| crystal | symmetry | case | observed | method | remark | result |
|---|---|---|---|---|---|---|
| Rb₂ThF₆ | P-62m | - | - | at 0 K, r2SCAN | - | largest clamped Pockels coefficient r 1.11 pm/V; clamped n³r in the best direction 3.8 pm/V; largest clamped n³r over the permittivity along the field 0.64 pm/V |
| CaCl2 | P42/mnm | - | - | HSE06 | - | net magnetic moment 0.00 μB per atom |
| AcPb | Fm-3m | - | - | the learned potential PET-MAD, at its own relaxed structure and not DFT's | - | volume in a learned potential, at its own relaxed structure 40.91 Å³ per atom; formation energy in a learned potential, at its own relaxed structures -0.577 eV per atom; energy above rivals in a learned potential, at its own relaxed structures 134 meV per atom |
| MoB₃ (molybdenum triboride) | R-3m | - | - | r2SCAN with the coupling to phonons | - | Sommerfeld coefficient γ in r2SCAN 3.57 mJ/(mol K²) |
| MAX-phase Ti₂GaN | - | - | - | r²SCAN | - | spin polarisation of the current, negative for the minority spin 0.0 %; lowest plasma frequency of any direction 3.77 eV; highest plasma frequency of any direction 3.84 eV; resistivity times mean free path 15.3 10⁻¹⁶ Ω m²; resistivity times mean free path, along the best axis 13.9 10⁻¹⁶ Ω m²; resistivity times mean free path, along the worst axis 16.1 10⁻¹⁶ Ω m² |
| Sn(SO₄)Br₂ | P-1 | - | - | r2SCAN+rVV10 | - | calculated least direct gap 2.27 eV |
| Ta₃O₇F | Pmmn | - | - | r2SCAN+rVV10 | without LO-TO splitting | highest zone-center phonon frequency 903 cm⁻¹ |
| beta-lithium orthotantalate | C2/c | - | smallest direct gap = 4.85 eV (diffuse reflectance) | HSE06 | - | calculated least direct gap 6.29 eV |
| TiGeO4 | P21212 | - | - | r²SCAN | without LO-TO splitting | highest zone-center phonon frequency 800 cm⁻¹ |
| hexagonal lithium iodide | - | - | - | r2SCAN, for one domain at 0 K | - | size of the longitudinal piezoelectric coefficient d along c 12.4 pC/N |
| NaCl-type tin monophosphide | - | - | superconducting temperature = 2.8 K | anisotropic Eliashberg theory in r2SCAN | - | superconducting temperature by anisotropic Eliashberg theory in r2SCAN 2.6 K |
| Ba₂CaLaSb₃ | P3c1 | temperature: 300 | - | Boltzmann equation in r2SCAN+rVV10 | - | mean lattice thermal conductivity at 300 K by the Boltzmann equation in r2SCAN 0.68 W/(m K); lattice thermal conductivity in its worst direction at 300 K by the Boltzmann equation in r2SCAN 0.55 W/(m K); ratio of the best direction's lattice thermal conductivity to the worst's at 300 K by the Boltzmann equation in r2SCAN 1.71; mean width of the phonons, as a share of their frequency, in r2SCAN with dispersion forces at 300 K 2.1 %; share of the lattice thermal conductivity that is tunnelling between modes in r2SCAN with dispersion forces at 300 K 32 % |